Calculated properties

| Crystal | Symmetry | System | Functional | Remark | Result | measured |
|---|---|---|---|---|---|---|
| Ag₂CaGaS₄ | I4̄2m, tetragonal | S-site P (P_S), substitution level 1/16 | DFT (PBEsol) | - | substitution energy 1.6 eV | - |
| stannite Cu₂HgSiTe₄ | - | Cu-site Ni (Ni_Cu), substitution level 1/10 | r²SCAN+rVV10 | - | substitution energy 0.6 eV | - |
| tusionite (B₂MnO₆Sn) | - | - | RS-DDH | - | calculated largest gap near E_F 4.728 eV; calculated E_LUMO − E_HOMO 4.728 eV; maximum local spin moment 4.625 μ_B | - |
| CuAu-ordered copper indium sulfide | - | - | PET-OMat-S+D3(BJ) (machine-learned potential) | - | second-order elastic constant C44 33.67 GPa; Poisson's ratio (Hill) 0.351 | - |
| AuCoK₂O₄ | Amm2, orthorhombic | (010) facet, 6.6 Å thick film | r2SCAN meta-GGA | - | maximum local spin moment 1.629 μ_B | - |
| Mg₃Pd₂PtZn₃ | P6̄2m, hexagonal | neutral Zn-on-Pd antisite defect (Zn_Pd), 27 atoms per supercell, pure elements as reference | rMS-RPBEl | doubtful: it includes the strain energy of another functional's geometry | defect formation energy 1.2 eV | - |
| PbSnSe2 | P2/m | P substituting for Se (site 4 of 4), 1 in 16 | HSE06 hybrid DFT | doubtful: it includes the strain energy of another functional's geometry | substitution energy 1.2 eV | - |
| Co₂Ni₄Zr | I4/mmm, tetragonal | - | r2SCAN meta-GGA | doubtful: it includes the strain energy of another functional's geometry | formation enthalpy -0.2 eV per atom | - |
| CuLaSTe | P2₁/c, monoclinic | - | r²SCAN+SOC | - | formation enthalpy -1.5 eV per atom | - |
| MgNa₂Se₄Si | Fmm2, orthorhombic | - | HSE06 hybrid DFT | - | calculated bandgap 2.5 eV | - |
| ordered Hf₀.₅Zr₀.₅S₁.₅Se₀.₅ | C2/m, monoclinic | two-dimensional structure, 2L | MGGAC | - | ionisation energy 6.8 eV | - |
| C₄Sc₂Zr₃ | C2/m, monoclinic | - | r2SCAN meta-GGA | - | unit cell dimension a 11.09 angstrom; length of lattice vector b 3.330 angstrom; cell length c 8.248 angstrom | - |
| ordered Cs₀.₅K₀.₅PtO₂ | Amm2, orthorhombic | (010) facet, 10.2 Å thick film | r2SCAN meta-GGA | - | DOS within ~0.2 eV of E_F 0.519 states/eV per atom | - |
| scheelite-type BaMoO4 | I41/a | Ga substituting for Mo, 1 in 8 | r2SCAN meta-GGA | - | net spin magnetic moment per cell 3 μ_B; maximum local spin moment 0.637 μ_B | - |
| Ag₂La₃Zn | P4/mmm, tetragonal | (110) facet, 7.9 Å thick film | r²SCAN+SOC | - | DOS within ~0.2 eV of E_F 0.987 states/eV per atom | - |
| CrLiO₄Rb | P6₃, hexagonal | O-site F (F_O) (5-fold site), substitution level 1/24 | DFT (PBEsol) | - | substitution energy -0.2 eV | - |
| In₆LaY₂ | P6/mmm, hexagonal | (101̄0) facet, 14.7 Å thick film | MS-PBEl | doubtful: it includes the strain energy of another functional's geometry | surface formation energy 0.7 J/m^2 | - |
| NiRh₃Ru₄ | P6̄m2, hexagonal | (112̄0) facet, 4.0 Å thick film | r²SCAN+rVV10 | - | DOS within ~0.2 eV of E_F 1.083 states/eV per atom; near-E_F spin polarization 4.27 %; maximum local spin moment 0.997 μ_B | - |
| Sb2S3 | P-1 | - | HSE06+D3 | - | calculated lowest direct bandgap 2.910 eV; m_h* (harmonic average over directions) 1.558 m0 | Sb2S3 (Pnma): smallest direct gap 1.72 eV (single crystal, direct, optical absorption) |
| Mg₄N₈Ta₃Ti | R3̄m, rhombohedral | neutral Ta monovacancy (V_Ta), simulation box of 32 atoms | DFT (PBEsol) | - | DOS within ~0.4 eV of E_F 0.208 states/eV per atom | - |
| S₂Se₂SnZn₂ | P2, monoclinic | - | PBEsol+D3 | - | optical absorption threshold at 10 per micron 2.202 eV; reflectance (589 nm) 26.72 %; RI at 589 nm 3.081; extinction coefficient at 589 nm 0.404; RI at 193 nm 2.233; extinction coefficient at 193 nm 2.092 | - |
| MoS₈SnZr₂ | C2/m, monoclinic | - | mBEEF | - | DOS within ~0.4 eV of E_F 0.371 states/eV per atom | - |
| ZrSiTe (zirconium silicon telluride) | P4/nmm, tetragonal | two-dimensional structure, 2L | rev-vdW-DF2 | doubtful | WF 4.9 eV | - |
| ScFe4As2 | P42/mnm | (100) surface, 10.4 Å film | DFT (PBEsol) | - | WF 4.6 eV | - |
| Al₅Co₂Cu₂Ru | Amm2, orthorhombic | - | optB88-vdW | - | DOS within ~0.4 eV of E_F 0.455 states/eV per atom; near-E_F spin polarization -9.80 %; maximum local spin moment 0.513 μ_B | - |
| ordered MoS₀.₅SeTe₀.₅ | P6̄m2, hexagonal | neutral S monovacancy (V_S), simulation box of 36 atoms | DFT-LDA | doubtful: the moment doesn't fit the electron count, so bands are partly filled on this k-mesh | net spin magnetic moment per cell 0.684 μ_B; maximum local spin moment 0.187 μ_B | - |
| ordered In₀.₇₅Ga₀.₂₅Se | Cm, monoclinic | In-site Ge (Ge_In) (site 3 of 3), substitution level 1/12 | r²SCAN+rVV10 | doubtful | net spin magnetic moment per cell 0.111 μ_B; maximum local spin moment 0.022 μ_B | - |
| HInKSb | R3m, rhombohedral | (112̄0) facet, 11.3 Å thick film | DFT (PBEsol) | - | ionisation energy 3.9 eV | - |
| ordered CaSn₀.₅Si₀.₅O₃ | C2/m, monoclinic | - | HSE06 hybrid DFT | - | m_h* (harmonic average over directions) 1.952 m0; G_Hill 100.5 GPa; aggregate Young's modulus Y (VRH) 252.4 GPa; Poisson's ratio (Hill) 0.256; polycrystalline longitudinal elastic wave velocity v_l 7.836 km/s; aggregate shear-wave velocity V_S 4.485 km/s | - |
| Ti₂W | P2₁/m, monoclinic | (010) facet, 6.7 Å thick film | HSE06 hybrid DFT | - | DOS within ~0.2 eV of E_F 0.947 states/eV per atom | - |
| Ga2PAs | Pca21 | (110) surface, 9.6 Å film | DFT (PBEsol) | - | calculated bandgap 0.6 eV | bulk GaP0.5As0.5 (alloy, F-43m): band gap 2.05 eV |
| ordered Cd₀.₂₅Zn₀.₇₅O | Pm, monoclinic | Cd-site Ag (Ag_Cd) (site 2 of 2), substitution level 1/4 | r2SCAN meta-GGA | - | calculated largest gap near E_F 0.372 eV; calculated E_LUMO − E_HOMO 0.000 eV | Cd0.25Zn0.75O (alloy, P63mc): band gap 2.46 eV (film, near-band-edge luminescence) |